First-principles data

crystal	symmetry	case	method	remark	result	lab value
chalcopyrite CdGeP2	I-42d	on the r2SCAN structure	HSE06 with spin-orbit coupling	-	calculated direct band gap 1.67 eV	band gap = 1.8 eV
α-BiNbO4	-	-	DFT (LDA)	-	electronic contribution to the dielectric constant 6.37	-
rhombohedral PrAlO3	-	-	r2SCAN+D3	-	polycrystalline shear modulus G 126 GPa; isotropic Young's modulus 315 GPa; Poisson's ratio (polycrystalline average) 0.250; elastic stiffness coefficient c11 376 GPa; elastic stiffness coefficient c12 144 GPa; elastic stiffness coefficient c13 102 GPa	-
antifluorite Na2O	-	-	rVV10	-	length of lattice vector a 5.552 Å	a = 5.56 Å (fcc, 298 K)
GdC2	I4/mmm, tetragonal	-	revPBE	in its own antiferromagnetic order	magnetic moment per atom 0.00 Bohr magnetons per atom	-
Ni3TeO6	R3, rhombohedral	-	revPBE	-	length of lattice vector a 5.183 Å; lattice parameter c 14.090 Å	a = 5.103, c = 13.755 Å (diffraction)
Mn2Al3Si3O11(OH)3	P21/m	-	PBE0	-	incompressibility 139 GPa	-
Rb3Ti3O(PO4)3(P2O7)	Pca21, orthorhombic	-	PBE0	-	calculated bandgap energy 5.17 eV	band gap = 3.54 eV (orthorhombic, UV-Vis diffuse reflectance)
perovskite SmScO3	-	-	vdW-DF2	-	polycrystalline shear modulus G 79.7 GPa; isotropic Young's modulus 204 GPa; Poisson's ratio (polycrystalline average) 0.278; elastic stiffness coefficient c11 275 GPa; elastic stiffness coefficient c12 105 GPa; elastic stiffness coefficient c13 108 GPa	-
EuCdGeS4	Ama2	-	r2SCAN+rVV10	-	length of lattice vector a 10.137 Å; length of lattice vector b 10.053 Å; lattice parameter c 6.450 Å	-
Cu6Sn5	C2/c	-	r2SCAN+rVV10	-	length of lattice vector a 10.932 Å; length of lattice vector b 7.240 Å; lattice parameter c 9.783 Å; angle between the a and c axes 98.59 deg	a = 11.022, b = 7.282, c = 9.827 Å (on the paper's own axes)
TmFeO3	Pnma	-	r2SCAN0	4f levels left out	calculated direct band gap 5.17 eV	-
Ruddlesden–Popper Sr3Ti2O7	I4/mmm, tetragonal	-	BLYP	-	E_f -3.22 eV per atom	-
wurtzite AlN	P63mc	-	BLYP	-	electronic contribution to the dielectric constant 4.38	electronic permittivity = 4.6
L12 FeNi3	Pm-3m	-	revPBE+D3	-	length of lattice vector a 3.494 Å	a = 3.54 Å (L1_2)
epsilon-TeI4	-	-	optB88-vdW	-	cell volume per atom 42.5 Å^3/atom	-